Computed values

Calculations on Be4P6N12S(211) [I-43m, cubic] with r2SCAN meta-GGA (remark: may be polar) yield an E_surf of 2.12 J/m^2. With r2SCAN meta-GGA, we obtain for Zr2Ni(001) [I4/mmm, tetragonal] (no spin) an E_surf of 2.05 J/m^2. Calculations on Si: silicon with 3 Ag and 1 H added, structure ab4b3d with our DFT code (PBEsol) yield an E − E_start of -0.08 eV. Calculations on CsCl3 [Pnma] with r²SCAN+rVV10 yield a net magnetic moment μ of 0.00 μB/atom. With PET-OMat, on slabs that it relaxed and DFT didn't, we obtain for B2 FeRh [Pm-3m] a ⟨γ⟩_Wulff (MLIP-only slab relaxation) of 1.99 J/m^2, an A_hkl/A_total of the dominant {hkl} form in the Wulff construction (MLIP-only slab relaxation) of 69 %, a flatness of the Wulff polyhedron from surface slabs optimised solely by an ML potential of 1, a Wulff shape elongation (slabs relaxed with an MLIP only) of 1 and a Wulff shape sphericity from slabs relaxed only with a machine-learned potential of 0.95. With our DFT code (PBEsol), we obtain for Cu: the Cu(111) surface with 1 Cl, 2 O and 1 H added, structure b82a5c an E − E_start of 0.44 eV. Calculations on KRaAs [F-43m, cubic] with r²SCAN+rVV10 yield a formation energy from the elements of -0.89 eV atom⁻¹. With r2SCAN meta-GGA, we obtain for LaF3(10-10) [P63/mmc, hexagonal] an E_surf of 0.62 J/m^2. Calculations on Cd2GeO4 [Fddd, orthorhombic] with r2SCAN meta-GGA yield a volume per atom of 13.3 Å^3/atom. In experiments on Cd2GeO4 (Pnma), the volume is 13.54 Å³/atom (diffraction). With HSE06, with the vacuum from r²SCAN+rVV10, we obtain for PbMg(BO3)2(10-14) [R-3, rhombohedral] an ionisation energy calculated with HSE06 of 8.80 eV and an EA (HSE06) of 5.13 eV. With r²SCAN+rVV10, we obtain for Td-NbIrTe4 [Pmn21, orthorhombic] a calculated density of 8.28 g/cm3, an energy relative to competing phases of -25 meV per atom, an E_coh per atom of 4.53 eV atom⁻¹ and a D(E_F) of 0.17 per eV per atom. With HSE06+D3, we obtain for Gd2SnI2 [P-3m1] a computed smallest valence-to-conduction band separation at the same k-point of 0.66 eV and a calculated density of 6.64 g/cm3. Calculations on HfZr2(10-11) [P-6m2, hexagonal] with r2SCAN meta-GGA yield an E_surf of 1.84 J/m^2. With DFT (PBE), we obtain for LaCoSi(001) [P4/nmm, tetragonal] (no spin) a workfunction of 2.31 eV. In the lab, LaCoSi (P4/nmm) shows a work function of 2.7 eV. Calculations on Pd5GaP [P4/mmm, tetragonal] with r2SCAN meta-GGA yield a net magnetic moment μ of 0.00 μB/atom. Calculations on NbRuSb half-Heusler(331) with r²SCAN+rVV10 (remark: may be polar) yield an E_surf of 2.38 J/m^2. With r2SCAN meta-GGA, we obtain for LaIn2 [Imma, orthorhombic] a calculated density of 7.17 g/cm3, an energy relative to competing phases of -18 meV per atom, an E_coh per atom of 3.58 eV atom⁻¹ and a D(E_F) of 0.43 per eV per atom. With r²SCAN+rVV10, we obtain for HfSnO4 [Pmn21, orthorhombic] a net magnetic moment μ of 0.00 μB/atom. With RPBE, we obtain for SmPdSb2(001) [P4/nmm, tetragonal] a DFT-RPBE CH3 adsorption energy of 0.91 eV, a RPBE-calculated carbon adsorption energy ΔE_C* of 3.82 eV and a ΔE_C* − ΔE_CH3* from RPBE of 2.90 eV. Calculations on Tl2Cu11Se7 [I4/mmm, tetragonal] with r2SCAN meta-GGA yield a net magnetic moment μ of 0.00 μB/atom. With r²SCAN+rVV10, we obtain for inverse perovskite Ba3PbO a calculated density of 6.50 g/cm3, an energy relative to competing phases of -66 meV per atom, an E_coh per atom of 4.17 eV atom⁻¹ and a D(E_F) of 0.02 per eV per atom. Calculations on Ti on 3-plane BeTe on Ge(110) with PBEsol line-up and work functions (HSE06 valence edge cancels) yield a Schottky barrier pinning factor (S) of 0.20. Calculations on LiScSiO4 [Pnma] with GW (G0W0 from r²SCAN) yield a computed band-gap energy of 8.12 eV. Calculations on CCH/H/N-terminated 3C-SiC(111) (C face, θ = 1/3 each) with VASP (PBE) yield a grafting energy (ΔE_graft) of -0.350 eV per site, an IP of 5.00 eV and a χ of 3.65 eV.